Calculated properties

Task: estimate the DFT-r2SCAN result for YIr₂In₇ in I4/mmm, No. 139.
Answer: volume per atom 22.6 Å3/atom

Task: estimate the r2SCAN+U result for Na3MgCo2O6 in C2.
Answer: volume per atom 9.7 Å3/atom

Task: estimate the DFT-r2SCAN result for Cs3Hg2F9 in P-3m1.
Answer: volume per atom 20.3 Å3/atom

Q: What does DFT-r2SCAN give for Mg₂AuZn₃ in R-3m, No. 166?
A: The volume per atom is 16.6 Å3/atom.

Q: What does DFT-r2SCAN give for ZrTi₁₂Sn₃ in Pmmm, No. 47?
A: The volume per atom is 18.3 Å3/atom.

Q: What does DFT-r2SCAN give for ScIn8 in I4/mmm?
A: The volume per atom is 24.8 Å3/atom.

In the lab, Ag2SO4 (Fddd) shows a volume of 13.40 Å³/atom (diffraction).
Q: What does DFT-r2SCAN give for Ag2SO4 in I-42m?
A: The volume per atom is 15.1 Å3/atom.

Q: What does r2SCAN+rVV10 give for Ag2Sc2USe6 in C2/m?
A: The volume per atom is 24.4 Å3/atom.